DFT results

beta-Ti3Au by SOGGA => density of states within about 0.4 eV of the Fermi energy 1.121 states/eV per atom
Mn2Au3Al (P4mm), neutral gold vacancy (V_Au) (next to 5 Au and 5 Mn), supercell size: 24 atoms, reference: pure elements by r2SCAN meta-GGA => E_f 1.2 eV
InMnGaF6 (P312), (11-20) surface, 8.1 Å film by HISS => calculated bandgap 5.1 eV
SrBe2N2 (I4/mcm), (100) surface, 11.2 Å film by DFT-LDA (remark: doubtful: it includes the strain energy of another functional's geometry) => surface formation energy 2.4 J/m²
Ta6PtSn (Pm-3), neutral antisite tin on the platinum sublattice (Sn_Pt), supercell size: 32 atoms, reference: pure elements by LAK (remark: doubtful: it includes the strain energy of another functional's geometry) => E_f 1.6 eV
Ba2CdBi2 (Cmc21), (100) surface, 10.0 Å film by HSE06 hybrid DFT => calculated direct gap Eg,dir 0.795 eV
FrPbSb (C2/m), tin replacing antimony (Sn_Sb), site fraction 1/12 by r2SCAN meta-GGA => density of states within about 0.4 eV of the Fermi energy 0.210 states/eV per atom
SrCa3Hf4O12 (Pm), antimony replacing calcium (Sb_Ca) (site 2 of 3), site fraction 1/6 by HSE06 hybrid DFT => calculated max. energy gap near EF 2.486 eV, calculated E_gap (HOMO-LUMO) 1.942 eV, net μ_spin per cell 1 μ_B, maximum local spin moment 0.183 μ_B
CoI3 (R-3) by rVV10 (remark: doubtful) => mh* (harmonic average over directions) 2.785 m_0
Zr4N3 (P-1), hafnium replacing zirconium (Hf_Zr) (5-fold site), site fraction 1/16 by GGA-PBEsol => energy of substitution 0.1 eV
HfAgZn14 (Amm2), neutral zinc vacancy (V_Zn) (next to 14 Zn), supercell size: 32 atoms, reference: pure elements by r2SCAN+SOC => E_f 0.1 eV
Zr4AuAg (P4/mmm) by SG4 => density of states within about 0.2 eV of the Fermi energy 0.568 states/eV per atom
In2Al2PAs3 (Amm2), neutral Al-on-P antisite, 32-atom cell by optB86b-vdW => calculated E_gap (HOMO-LUMO) 0.000 eV
Cu2GeS2Se (Imm2) by GGA-PBEsol => density of states within about 0.4 eV of the Fermi energy 0.109 states/eV per atom
BaAg2SnS2Se2 (C2), Te substituting for Se, 1 in 8 by r2SCAN meta-GGA => cell length a 10.90 Å, cell length b 7.435 Å, c-axis length 7.037 Å, doped-site bond distance d_avg, averaged over the 2 nearest neighbours 2.707 Å, change in average atomic volume 1.434 %
Sr3SeTe2 (Immm), (001)-oriented surface, d_slab = 13.8 Å by SevenNet-0 (machine-learned potential) => surface formation energy 0.5 J/m²
Cs2ScAgF6 (Fm-3m) by SevenNet-l3i5 (machine-learned potential) => bulk modulus B 41 GPa
Ca2Mn2O2SSe (P1) by HSE06 hybrid DFT => cell length a 5.883 Å, cell length b 7.057 Å, c-axis length 7.654 Å
Mg2CdZnTe4 (R3m), (11-20)-oriented surface, d_slab = 6.7 Å by HSE06 hybrid DFT => CBM depth below vacuum 3.2 eV
W3Cr (Fm-3m) by rMS-RPBEl => density of states within about 0.4 eV of the Fermi energy 0.543 states/eV per atom
IrGe (Pnma) by GGA-PBEsol => ΔEf -0.3 eV per atom [observed: formation enthalpy = -66.21 kJ/mol (direct synthesis calorimetry)]
LaPt (Fm-3m), (110)-oriented surface, d_slab = 12.6 Å by HSE06 hybrid DFT => electron work function 3.1 eV
SrAg3Se3 (R-3), neutral boron interstitial defect (B_i), periodic cell with 28 atoms by r2SCAN+SOC => density of states within about 0.4 eV of the Fermi energy 0.303 states/eV per atom
cubic cesium cadmium tribromide by LAK (remark: doubtful) => mh* (harmonic average over directions) 1.289 m_0
CsHgBiF6 (P312) by GGA-PBEsol => arithmetic mean of the Voigt and Reuss shear moduli 6.47 GPa, aggregate Young's modulus Y (VRH) 17.59 GPa, elastic stiffness coefficient c11 41.60 GPa, elastic stiffness coefficient c12 30.43 GPa, elastic stiffness coefficient c13 14.52 GPa
monoclinic tungstia (P21/c), arsenic replacing tungsten (As_W) (site 2 of 2), site fraction 1/8 by GGA-PBEsol (remark: doubtful) => net μ_spin per cell 0.333 μ_B, maximum local spin moment 0.033 μ_B
Zr3PdNi3As4 (Pm), neutral antisite palladium on the nickel sublattice (Pd_Ni) (11-fold site), periodic cell with 33 atoms by HSE06 hybrid DFT => density of states within about 0.4 eV of the Fermi energy 0.189 states/eV per atom
Mg2YAg, (110) film, about 7 Å thick, with Cd for the outermost Mg by optPBE-vdW => density of states within about 0.2 eV of the Fermi energy 0.811 states/eV per atom
NiAs-type aluminium arsenide, lead replacing aluminum (Pb_Al), site fraction 1/18 by WC => density of states within about 0.4 eV of the Fermi energy 0.243 states/eV per atom
MgNi4P2 (R-3m), (11-20)-oriented surface, d_slab = 7.5 Å by SOGGA => density of states within about 0.2 eV of the Fermi energy 0.726 states/eV per atom
Ba3LaS4 (P2/c), neutral Ba vacancy (site 2 of 3), 32-atom cell by r2SCAN meta-GGA => mean outward relaxation of the nearest neighbours around the defect 0.102 Å, maximum atomic displacement in the host lattice 0.145 Å
FeSi-type ruthenium monosilicide (P213), iridium replacing ruthenium (Ir_Ru), 12.5% Ir substitution by HSE06 hybrid DFT => calculated E_gap (HOMO-LUMO) 0.000 eV, net μ_spin per cell 1 μ_B, maximum local spin moment 0.182 μ_B